Calculated properties

crystal; space group; theory; result; lab value
As8Au2La4Li; #1; r²SCAN; "density 7.28 g cm⁻³; signed distance to the hull of all other phases (positive above) 16 meV/atom; cohesion energy 4.21 eV/atom; total density of states (TDOS) at EF 0.36 per eV per atom"; -
Sr2BeWO6; Fm-3m; r²SCAN; ΔEf -2.84 eV/atom; -
B2Ca3N4; #64; r²SCAN; atomic volume 14.4 Å3/atom; -
Cs7SbTe2; P21/m; r²SCAN+rVV10; theoretical bandgap 0.69 eV; -
(110) thortveitite-type As2Mg2O7 surface; #12; r²SCAN; IP 7.99 eV; -
K3NiO2; #92; r²SCAN; atomic volume 20.8 Å3/atom; volume 21.34 Å³/atom (diffraction)
BaBeGeO4; #14; r²SCAN; "density 4.91 g cm⁻³; signed distance to the hull of all other phases (positive above) 6 meV/atom; cohesion energy 5.61 eV/atom"; -
GeMoO4; #109; r²SCAN; atomic volume 10.4 Å3/atom; -
Ta14Nb8HgBi4; P4/mmm; r²SCAN; theoretical bandgap 0.00 eV; -
La11Mo12N36Tl; #5; HSEsol; theoretical bandgap 2.56 eV; -
AlC3Ti4; #194; r²SCAN; atomic volume 12.0 Å3/atom; -
LiN3Na2Sn3; #157; r²SCAN+rVV10; "modulus of rigidity (G) 33 GPa; Young modulus 84 GPa"; -